RbNaCdO2 in C2/m
functional: r²SCAN+D3(BJ)
remark: doubtful
m_h* (harmonic average over directions): 2.312 mₑ

Sr2CaO3 in P-3m1
functional: rigid-ion Morse (force field)
elastic constant C44: 65.93 GPa
Poisson's ratio (Voigt–Reuss–Hill average): 0.270
polycrystalline longitudinal sound velocity: 5.742 km s⁻¹
speed of sound (shear waves, polycrystal): 3.224 km s⁻¹
Debye temperature from elastic constants: 425.9 K

In3AlAsSb3 in P3m1
functional: PET-OMAD-S (machine-learned potential)
E_form: -0.10 eV/atom

RuCuAl2 in Cmmm
functional: vdW-DF2
remark: doubtful: it includes the strain energy of another functional's geometry
E_form: -0.45 eV/atom

LaAgCdSb2 in P3m1, pressure: 1 GPa
functional: r2SCAN
lowest Γ-point phonon frequency excluding acoustic modes (imaginary reported as negative): 43.78 cm-1

YTiHfIr2 in I-4m2
functional: r²SCAN+D3(BJ)-ATM
E_form: -0.87 eV/atom

ScAlSi in Cmcm
functional: HSE06
cell volume per atom: 17.2 Å³/atom

Ti2NbZn in I4/mmm
functional: r²SCAN+SOC
E_form: -0.09 eV/atom

HfAuNiZn in F-43m
functional: PET-OMat-S (machine-learned potential)
arithmetic mean of the Voigt and Reuss shear moduli: 10.07 GPa
modulus of elasticity (Hill average): 29.52 GPa
elastic constant C11: 150.2 GPa
elastic constant C12: 143.3 GPa
elastic constant C44: 19.94 GPa
Poisson's ratio (Voigt–Reuss–Hill average): 0.466

PdO2 in R-3m
functional: PBEsol+DMFT
maximum long-time d-shell magnetic moment in the paramagnetic phase: 0.032 μB
max. d-shell μ_inst: 1.110 μB

CuSnBi in F-43m
functional: HSE06
E_form: 0.09 eV/atom

In3AlP2Sb2 in Pmm2
functional: vdW-DF-C09
remark: doubtful: the gap is so narrow that the bands may be crossed or inverted
calculated E_g^dir: 0.113 eV

Y2LuAlO6 in R-3, +2% biaxial (10-10) strain at constant perpendicular cell length
functional: r²SCAN0+SOC
calculated energy gap: 6.89 eV

HfMoPt4 in Pmmm
functional: PBEsol
remark: without LO-TO splitting
highest-frequency Γ mode without LO–TO splitting: 196 cm-1

CuSiO3 in Pmma, uniaxial strain ε = +1.5% along [010]
functional: r²SCAN+D3(BJ)
remark: not the ground state; without LO-TO splitting
highest-frequency Γ mode without LO–TO splitting: 1093 cm-1

Zr2VZn in P4/mmm, using the Ti2VZn cell parameters
functional: PBEsol
calculated energy gap: 0.00 eV

NaAgTe in P63/mmc
functional: PBEsol
remark: without LO-TO splitting
highest-frequency Γ mode without LO–TO splitting: 172 cm-1

MgTe in R3m
functional: r2SCAN
ρ_calc: 3.731 g/cm3
mean nearest-neighbour distance: 2.799 Å
length of lattice vector a: 4.575 Å
cell parameter along the c axis: 44.76 Å
⟨d_NN⟩ (Te site, 4-fold coordination): 2.800 Å
experiment: MgTe (wurtzite, P63mc): density = 3.86 g/cm³ (calculated (X-ray) density)

GaAlSSe2 in Cc, -3% biaxial strain in the (001) plane
functional: PET-MAD-S 1.6 (machine-learned potential)
cell volume per atom: 23.0 Å³/atom

paraelectric BaAl2O4
functional: MS2
cell volume per atom: 14.8 Å³/atom
experiment: volume = 14.88 Å³/atom (diffraction)

GaBAs2 in P-4m2, pressure: 9 GPa
functional: PBE0-1/3
calculated E_g^dir: 2.463 eV

In5AlN6 in P-4m2
functional: r2SCAN
E_form: -0.30 eV/atom

In4GaP2As3 in R3m
functional: r2SCAN
calculated E_g^dir: 0.316 eV

InGa2AlAs4 in P3m1
functional: HSE06
calculated E_g^dir: 1.037 eV